- MnScN2 (space group C2/m): r2SCAN meta-GGA gap slope with pressure -29.9 meV/GPa, calculated gap slope with log volume 6.01 eV, calculated least direct gap slope with log volume 4.22 eV, log moment slope with log volume 0.47, hydrostatic bulk modulus 201 GPa
- ScWMoO6 (space group P-31c): r2SCAN+U gap slope with pressure -17.6 meV/GPa, calculated gap slope with log volume 3.07 eV, calculated least direct gap slope with log volume 2.46 eV, log moment slope with log volume 0.28, hydrostatic bulk modulus 175 GPa
- AgP2 (space group P21/c): r2SCAN meta-GGA gap slope with pressure -11.1 meV/GPa, calculated gap slope with log volume 0.79 eV, calculated least direct gap slope with log volume 0.35 eV, hydrostatic bulk modulus 71.4 GPa
- Ca(OH)2 (space group C2/c): r2SCAN meta-GGA gap slope with pressure 76.3 meV/GPa, calculated gap slope with log volume -4.23 eV, calculated least direct gap slope with log volume -4.23 eV, hydrostatic bulk modulus 55.4 GPa [lab value: Ca(OH)2 (P-3m1): bulk modulus 37.8 GPa (powder, static compression)]
- Eu2GeSe4 (space group P21): r2SCAN+rVV10 gap slope with pressure 9.7 meV/GPa, calculated gap slope with log volume -0.35 eV, calculated least direct gap slope with log volume -0.39 eV, log moment slope with log volume 0.01, hydrostatic bulk modulus 36.1 GPa
- AgAuGa2Te4 (space group I-4): r2SCAN+rVV10 gap slope with pressure 74.8 meV/GPa, calculated gap slope with log volume -3.99 eV, calculated least direct gap slope with log volume -3.99 eV, hydrostatic bulk modulus 53.3 GPa
- KGe2V3O9 (space group P63/mmc): r2SCAN+U gap slope with pressure -4.7 meV/GPa, calculated gap slope with log volume 0.49 eV, calculated least direct gap slope with log volume 0.46 eV, log moment slope with log volume 0.18, hydrostatic bulk modulus 105 GPa
- HgCd3Te4 (space group P-43m): r2SCAN+rVV10 gap slope with pressure 66.4 meV/GPa, calculated gap slope with log volume -2.85 eV, calculated least direct gap slope with log volume -2.85 eV, hydrostatic bulk modulus 42.9 GPa
- BiGaTe2 (space group R-3m): r2SCAN+rVV10 gap slope with pressure -122 meV/GPa, calculated gap slope with log volume 4.75 eV, calculated least direct gap slope with log volume 5.02 eV, hydrostatic bulk modulus 38.8 GPa
- La6Ge2RuS14 (space group P3): r2SCAN meta-GGA gap slope with pressure 0.2 meV/GPa, calculated gap slope with log volume -0.01 eV, hydrostatic bulk modulus 62.1 GPa
- Li5Nb6O18 (space group P1): r2SCAN meta-GGA gap slope with pressure -4.7 meV/GPa, calculated gap slope with log volume 0.49 eV, hydrostatic bulk modulus 104 GPa
- VS (space group P63/mmc): r2SCAN meta-GGA gap slope with pressure -24.7 meV/GPa, calculated gap slope with log volume 2.36 eV, calculated least direct gap slope with log volume 2.14 eV, log moment slope with log volume 0.50, hydrostatic bulk modulus 95.6 GPa